Crystal & Symmetry & System & Theory & Remark & Result & experiment \\
\hline
CdThBr$_6$ & No. 12 & - & HSE06+D3(BJ) & - & calculated band gap 4.06 eV & - \\
Cd2Ga2O5 & R3m & - & SevenNet-l3i5 (machine-learned potential) & - & E$_f$ -1.35 eV per atom & - \\
ScPOTeSe$_2$ & No. 1 & on the lattice of AlPOTeSe2 & r2SCAN & doubtful & ε$_s$ 10.1 & - \\
PdAg$_2$Br$_6$ & No. 162 & - & GW (G₀W₀@HSE06) & - & calculated band gap 0.86 eV & - \\
Pb$_2$Zn$_2$S$_3$Te & No. 6 & - & HISS & doubtful & electron effective mass 0.46 m_0 & - \\
Hf2SSe2Te & P3m1 & - & vdW-DF-cx & - & calculated band gap 0.00 eV & - \\
ordered Ti$_2$In$_{0.5}$Ga$_{0.5}$ & No. 12 & - & HSE06 & - & E$_f$ -0.28 eV per atom & - \\
ordered Si$_{0.5}$Ge$_{0.125}$Sn$_{0.375}$ & No. 8 & - & LDA & - & DOS near E$_F$ (about ±0.2 eV) 0.039 states/eV per atom & - \\
Pb$_7$Se$_4$Te$_3$ & No. 160 & - & r2SCAN & - & V/N 31.7 A^3/atom & - \\
barium hexafluorogermanate & No. 166 & on the lattice of BaSiF6 & r2SCAN & - & calculated smallest direct gap 7.118 eV & - \\
copper nitride & No. 221 & - & AM05 & without LO-TO splitting & ω$_{max}$(Γ) 669 cm-1 & Cu3N (cubic anti-ReO3, Pm-3m): highest zone-centre phonon = 629.1 cm⁻¹ (film, FTIR reflectivity and transmissivity) \\
LaCu$_2$InO$_4$ & No. 164 & +3% biaxial strain in the (0001) plane & OFR2 & - & E(ε) − E(0) 12.10 meV atom⁻¹; mean in-plane stress (negative in compression) 4.327 GPa & - \\
Hf3TiSe5Te3 & P3m1 & - & rVV10 & - & V/N 27.0 A^3/atom & - \\
AlZn3GaSe6 & R3m & on the lattice of ScZn3GaSe6 & PET-OMAD-S+D3(BJ) (machine-learned potential) & - & lowest ω$_{opt}$(Γ) (< 0 if imaginary) 25.39 cm-1 & - \\
SnGeSSe & No. 160 & +3% biaxial strain in the (0001) plane & PET-OMAD-S (machine-learned potential) & - & E(ε) − E(0) 8.507 meV atom⁻¹; mean in-plane stress (negative in compression) 1.843 GPa & - \\
SrHfV2O8 & C2/m & +1.5% uniaxial strain along [001], other dimensions held & PET-OMat-S (machine-learned potential) & - & E(ε) − E(0) 0.964 meV atom⁻¹; uniaxial stress (+ tensile, − compressive) 1.273 GPa & - \\
barium aluminum tantalate & No. 225 & - & r2SCAN & - & length of lattice vector a 7.974 angstrom; density 7.580 g cm⁻³; mean distance to the closest neighbouring atom 2.149 angstrom & - \\
Ti$_6$ZnAl & No. 200 & - & HSE06 & - & lowest ω$_{opt}$(Γ) (< 0 if imaginary) 153.2 cm-1 & - \\
MgLa4Cu & P4/mmm & - & PBEsol & - & G$_{Hill}$ 15.52 GPa; VRH Young's modulus 39.74 GPa; elastic stiffness constant C$_{11}$ 55.34 GPa; elastic stiffness constant C$_{12}$ 22.87 GPa; elastic stiffness constant C$_{13}$ 25.49 GPa; elastic stiffness constant C$_{33}$ 29.04 GPa & - \\
PtSnTe$_3$S & No. 156 & -1% uniaxial strain along [11-20] & rev-vdW-DF2 & - & DOS near E$_F$ (about ±0.2 eV) 0.497 states/eV per atom; E(ε) − E(0) 0.461 meV atom⁻¹; uniaxial stress (+ tensile, − compressive) -0.612 GPa & - \\
Mg$_4$TaNbN$_6$ & No. 8 & at 7.5 GPa & PBEsol & without LO-TO splitting & ω$_{max}$(Γ) 836 cm-1 & - \\
Ga$_2$Al$_2$As$_3$Sb & No. 35 & - & r2SCAN+D3(BJ) & - & hole effective mass (harmonic mean over directions) 0.173 m_0 & - \\
InGa$_4$P$_2$Sb$_3$ & No. 119 & - & MACE-MPA-0 (machine-learned potential) & - & elastic stiffness constant C$_{44}$ 40.98 GPa; Poisson's ratio ν$_H$ in the Hill approximation 0.285; empirical Vickers hardness estimate 4.305 GPa; polycrystalline longitudinal elastic wave velocity v$_l$ 4.350 km/s; transverse sound velocity v$_t$ of the polycrystalline aggregate 2.387 km/s; Debye temperature from elastic constants 263.3 K & - \\
Na$_2$HfSO$_6$ & No. 148 & - & MACE-MPA-0 (machine-learned potential) & - & G$_{Hill}$ 85.49 GPa; VRH Young's modulus 220.2 GPa; elastic stiffness constant C$_{11}$ 298.2 GPa; elastic stiffness constant C$_{12}$ 126.5 GPa; elastic stiffness constant C$_{13}$ 107.7 GPa; elastic stiffness constant C$_{33}$ 279.5 GPa & - \\